Crystal & Space group & Case & Theory & Remark & Result & experimental value \\
\hline
NiCu & P-6m2 & (11-20) surface, 7.4 Å film & PBE & - & largest local spin magnetic moment μ$_{spin}$ 0.521 μ_B & - \\
orthorhombic ordered TiNiGe$_{0.5}$Si$_{0.5}$(100) surface & Pmn2$_{1}$ & 7.3 Å thick & PBEsol & - & mean nearest-neighbour distance 2.360 angstrom; film thickness t from the outermost nuclear positions 5.995 angstrom; smallest interatomic separation 2.245 angstrom & - \\
orthorhombic Ge$_{2}$IrPt(010) surface & Pmc2$_{1}$ & 6.3 Å thick & PBE & - & mean nearest-neighbour distance 2.433 angstrom; film thickness t from the outermost nuclear positions 4.734 angstrom; smallest interatomic separation 2.420 angstrom & - \\
monoclinic ordered InGa$_{0.5}$Al$_{0.5}$O$_{3}$ & Cm & - & SevenNet-0 (machine-learned potential) & - & cell volume per atom 11.7 Å³/atom & - \\
monoclinic HfMoO$_{5}$ & Pm & - & PBE & - & calculated electronic band gap 0.61 eV & - \\
orthorhombic HgLa$_{2}$PbSi$_{2}$(010) surface & Imm2 & 9.1 Å thick & rev-vdW-DF2 & - & work function 3.45 eV & - \\
rhombohedral FePd & R$\bar{3}$m & Mn substituting for Fe, dopant: Mn, 25% & PBE & - & a-axis length 2.749 angstrom; c-axis lattice parameter 13.00 angstrom; average bond length at the dopant site (12 nearest neighbors) 2.717 angstrom; ΔV$_{atom}$/V$_{atom}$ 1.857 % & - \\
WMoO6 & P4mm & neutral O vacancy (next to 1 Mo), 32-atom cell & PBE & doubtful & total spin magnetic moment of the cell 0.444 μ_B; largest local spin magnetic moment μ$_{spin}$ 0.094 μ_B & - \\
cubic NbRu$_{2}$Ti(110) surface & Fm$\bar{3}$m & 6.6 Å thick & PBEsol & - & surface formation energy 2.45 J/m2 & - \\
tetragonal BiCuOSe & P4/nmm & - & HSE06 & - & calculated electronic band gap 1.28 eV & band gap = 0.8 eV (ZrSiCuAs type, indirect) \\
monoclinic ordered Cd$_{0.6}$Zn$_{0.4}$S & Cm & - & PBEsol & - & smallest interatomic separation 2.318 angstrom & - \\
monoclinic O$_{2}$S$_{2}$Ta$_{3}$ & Pm & - & PBE & - & formation energy per atom -1.32 eV per atom & - \\
InAl2GaO6 & R3 & - & GW (G0W0 from PBE) & - & calculated electronic band gap 5.18 eV & - \\
cubic chromium(001) surface & Im$\bar{3}$m & 5.6 Å thick & rev-vdW-DF2 & doubtful & work function 4.38 eV & Cr (bcc, Im-3m): work function = 4.6 eV \\
orthorhombic NiPdSi$_{2}$ & Pmn2$_{1}$ & neutral Pd-on-Ni antisite defect, 32-atom simulation cell & PBEsol & - & electronic density of states near the Fermi level (within about 0.4 eV) 0.282 states/eV per atom & - \\
Nb3Co8 & C2/m & - & SevenNet-0 (machine-learned potential) & without LO-TO splitting & ω$_{max}$(Γ) 228 cm-1 & - \\
Bi2As2Se3Te3 & Cm & - & HSE06+D3(BJ) & - & calculated electronic band gap 0.19 eV & - \\
cubic Ag$_{2}$AlMg(110) surface & Fm$\bar{3}$m & 6.9 Å thick & rev-vdW-DF2 & doubtful: it includes the strain energy of another functional's geometry & surface formation energy 0.99 J/m2 & - \\
fcc cobalt & - & - & MEAM (force field) & - & cell volume per atom 11.1 Å³/atom & volume = 11.13 Å³/atom (291 K, diffraction) \\
C14 Os$_{2}$Y & - & - & optB88-vdW & - & electronic density of states near the Fermi level (within about 0.4 eV) 0.926 states/eV per atom & - \\
trigonal InN$_{3}$Sc$_{2}$ & P$\bar{3}$m1 & C substituting for N (next to 3 In and 3 Sc), on 1 of 12 sublattice sites & PBE & - & substitutional energy 3.25 eV & - \\
Sb4Se3Te3 & Pm & sheet, 1 layer & r²SCAN+D3(BJ) & - & ionisation energy 4.75 eV & - \\
Sn2CGe & Pmn21 & (100) surface, 3.9 Å film & PBEsol & - & surface formation energy 0.74 J/m2 & - \\
CaSnSiO5 & C2/c & Nb substituting for Si, 1 in 4 & WC & doubtful: it includes the strain energy of another functional's geometry & substitutional energy 1.75 eV & - \\